We ran r²SCAN+rVV10 on a 2D sheet of Sn$_2$O$_3$ (R$\bar{3}$) (1-layer-thick film) and found that its conduction-band effective mass is 0.71 m_0.
We ran PBEsol on the point defect Au$_\text{Pt}$ (q = 0) (next to 2 Au and 10 Pt) in AuPt$_8$ (I4/mmm) (27-atom simulation cell) and found that its density of states N(E) averaged over approximately E$_F$ ± 0.4 eV is 1.404 states/eV per atom.
When the point defect Pd$_\text{Ru}$ in Ru$_2$B$_3$ (P6$_3$/mmc) (Pd doping level: 25%) is calculated with r2SCAN, the density of states N(E) averaged over approximately E$_F$ ± 0.4 eV is 0.280 states/eV per atom.
When a (001) slab of Pd$_2$Co (C2/m) (17.8-Å-thick slab) is calculated with HSE06, the work function is 4.6 eV.
When the point defect Ta$_\text{Mo}$ in MoK$_3$O$_3$F$_3$ (R3) (Ta doping level: 14.3%) is calculated with PBEsol, the net magnetic moment of the simulation cell (spin only) is 1 μB and the maximum local spin moment is 0.308 μB.
When the point defect Mo$_\text{Fe}$ (next to 4 Fe, 3 Ni and 5 Pt) in Ni$_4$Pt$_4$Fe$_5$ (P$\bar{1}$) (1/10 substitution) is calculated with optB88-vdW (remark: doubtful: it includes the strain energy of another functional's geometry), the substitution energy is 0.2 eV.
When Al$_3$CoRu$_2$ (P4/nmm) is calculated with PBEsol, the min. optical phonon freq. at Γ (imag. as negative) is 116.1 cm^-1.
When a neutral S-on-Te antisite in a sheet of Bi2STeI2 (36-atom cell) is calculated with HSE06, the thickness t measured between outermost atomic centres is 3.955 Å, the average displacement of first-nearest-neighbor atoms away from the defect site is -0.018 Å and the largest host-atom relaxation distance is 0.089 Å.
We ran TASK on a (110) slab of Pd$_2$YMg (P4/mmm) (9.5-Å-thick slab) and found that its density of states N(E) averaged over approximately E$_F$ ± 0.2 eV is 0.347 states/eV per atom.
When AuCu3-type Al$_3$U is calculated with HSE06 (remark: not the ground state), the computed bandgap is 0.0 eV. Measurements on it find a band gap of 0 eV (a metal, no gap).
When the point defect H$_\text{i}$ (q = 0) in CuTe$_2$Se$_2$ (P$\bar{1}$) (30-atom simulation cell) is calculated with LDA, the density of states N(E) averaged over approximately E$_F$ ± 0.4 eV is 0.367 states/eV per atom.
We ran HISS on the point defect Ge$_\text{Si}$ in FeSi$_2$ (P4/mmm) (1/16 substitution) and found that its density of states N(E) averaged over approximately E$_F$ ± 0.4 eV is 0.222 states/eV per atom.
When HfSn2S6 (C2/m) is calculated with rev-vdW-DF2, the ΔH$_f$ is -0.9 eV/atom.
When a neutral Mg vacancy in Mg2InAl3O8 (C2/m) (28-atom cell, from the pure elements) is calculated with MACE-MPA-0 (machine-learned potential), the ΔE$_f$ is 8.0 eV.
When the point defect Si$_\text{In}$ in InZr$_4$MgC$_2$ (P$\bar{6}$m2) (1/4 substitution) is calculated with SevenNet-0 (machine-learned potential), the substitution energy is 0.2 eV.
We ran r2SCAN on the point defect V$_\text{Pd}$ (q = 0) (site 5 of 5) in In$_3$Pd$_{12}$W (P4/mmm) (32-atom simulation cell) and found that its average displacement of first-nearest-neighbor atoms away from the defect site is -0.030 Å and its largest host-atom relaxation distance is 0.101 Å.
We ran HSE06 on AlInTe$_3$ (Cc) and found that its computed minimum vertical band gap is 1.842 eV.
When a (010) slab of Sn$_2$PbTe$_3$ (Immm) (6.3-Å-thick slab) is calculated with PBEsol, the conduction band minimum below the vacuum level is 3.4 eV.
When Sc substituting for Hf (10-fold site) in Hf3In4 (P4/mbm) (1 in 12) is calculated with LDA, the density of states N(E) averaged over approximately E$_F$ ± 0.4 eV is 0.676 states/eV per atom.
When the point defect V$_\text{Bi}$ (q = 0) in Bi$_3$Zr$_4$ (I$\bar{4}$3d) (28-atom simulation cell) is calculated with r²SCAN+SOC, the density of states N(E) averaged over approximately E$_F$ ± 0.4 eV is 0.735 states/eV per atom.
We ran MACE-MPA-0 (machine-learned potential) on the point defect V$_\text{Ni}$ (q = 0) in Ni$_4$IrNb (F$\bar{4}$3m) (24-atom supercell, referenced to the pure elements) and found that its ΔE$_f$ is 1.3 eV.
We ran r2SCAN on InCu$_2$BaSe$_2$S$_2$ (Fmm2) and found that its average distance from Se to its 3 nearest neighbors is 2.516 Å.
When the point defect V$_\text{Sr}$ (q = 0) (site 2 of 2) in InSr$_2$NaBr$_6$ (R3) (30-atom supercell, referenced to the pure elements) is calculated with HSE06 (remark: doubtful: it includes the strain energy of another functional's geometry), the ΔE$_f$ is 5.5 eV.
We ran optPBE-vdW on AuGaS2 (R-3m) and found that its hole eff. mass (directional harmonic avg.) is 0.576 m_0.